DFT results

Within r²SCAN+rVV10, InSn3Sb (C2/m) is found to have a shear modulus G of 23 GPa and an elastic modulus of 58 GPa.
Mg2Ta8V3Be36C30 (P4/mmm) was studied in r2SCAN, where its ΔHf equals -0.34 eV per atom.
Within r2SCAN, hexagonal Laves phase FeBe2 is found to have a maximum local magnetic moment of 2.39 μ_B, a net magnetization of 0.96 T, a spin polarization ratio at the Fermi energy (absolute value) of 2 % and an energy advantage of parallel spin alignment over the best alternative arrangement of 122 meV per magnetic atom. As measured, it has a net moment of 0.647 μB/atom (at 5 K, by magnetisation measurements).
HfTi2O6 (P21/c) was studied in r²SCAN+rVV10, where its V/N equals 11.4 Å³/atom.
Within r2SCAN, scheelite-type ScVO4 (I41/a) is found to have a density of 4.25 g/cm^3, an E_hull (compound itself excluded from the hull) of 24 meV/atom and a cohesive energy of 6.46 eV per atom. Experimentally, ScVO4 (I41/amd) has a density of 3600 kg/m³.
CuMn(CO3)2 (P21/c) was studied in r²SCAN+U, where its shear modulus G equals 46 GPa and its elastic modulus equals 121 GPa.
Y2BiNiO6 (P1) was studied in r²SCAN+U+rVV10, where its ΔHf equals -2.56 eV per atom.
Within r2SCAN, BaTi3N4 (P4/nmm) is found to have a shear modulus G of 68 GPa and an elastic modulus of 177 GPa.
Fe3Pd4Au (P4/mmm) was studied in r2SCAN, where its shear modulus G equals 57 GPa and its elastic modulus equals 154 GPa.
Within r2SCAN, the (010) HfTi2Cr3Ge3 surface (Pnma) is found to have a surface energy γ of 1.89 J/m^2.
ScNi2Pd4 (Cmmm) was studied in r2SCAN, where its ΔHf equals -0.46 eV per atom.
Within r²SCAN+rVV10, MgBeS2 (I-42d) is found to have a ΔHf of -1.39 eV per atom.
Within HSE06, Be3Al2C3 (R3m) is found to have a computed band-gap energy of 2.18 eV.
Within r²SCAN+rVV10, BaCdSnTe4 (Ama2) is found to have a computed band-gap energy of 1.03 eV.
Within r²SCAN+DMFT at 600 K with a fixed double counting, Co2CuAl3 (P-3m1) (double counting: fixed, bands: r2scan, kelvin: 600) is found to have a magnetic-ion PDOS normalized to the total DOS at the poorer DMFT gap edge (0 when the gap is absent or determined by a wide band) of 0.00 %.
ZnAlGeN3 (P21) was studied in r2SCAN, where its net magnetic moment μ equals 0.00 μ_B/atom.
Within r2SCAN, MgBe6C2N2 (R-3m) (no spin) is found to have a ΔHf of -0.70 eV per atom.
Within r2SCAN, Ba2OsO3N (Cmcm) is found to have a net magnetic moment μ of 0.00 μ_B/atom.
Within r²SCAN+rVV10, α-BBO (BBO) is found to have a shear modulus G of 15 GPa and an elastic modulus of 40 GPa. Experimentally, BaB2O4 (phase not stated) has a shear modulus of 11 GPa and a Young's modulus of 30 GPa.
MnBe4Al (P63mc) was studied in r2SCAN, where its maximum local magnetic moment equals 2.80 μ_B, its net magnetization equals 0.00 T, its spin polarization ratio at the Fermi energy (absolute value) equals 0.00 % and its energy advantage of parallel spin alignment over the best alternative arrangement equals -96 meV per magnetic atom.
Within r²SCAN+U, the (11-26) MnHfO3 surface (R3c) is found to have a surface energy γ of 1.57 J/m^2.
Within r2SCAN, AgGaGe2As4 (I-4) is found to have a density of 5.49 g/cm^3, an E_hull (compound itself excluded from the hull) of 58 meV/atom, a cohesive energy of 3.21 eV per atom and a D(EF) of 0.01 per eV per atom.
Within r2SCAN, MnHfTi4N5 (P4/nmm) is found to have a ΔHf of -1.72 eV per atom.
Within r2SCAN, SrZn2Sn2 (P21/m) is found to have a net magnetic moment μ of 0.00 μ_B/atom.